LDA gives antifluorite distrontium silicide an E_f of -0.38 eV per atom. In the lab, Sr2Si (Pnma) shows a formation enthalpy of -119.1 kJ/mol (powder, 298 K, Knudsen effusion mass spectrometry and weight loss).
LAK predicts that tetragonal barium platinum hydride (Ba2PtH4) (I4/mmm) has an average volume per atom of 18.4 Å³ per atom.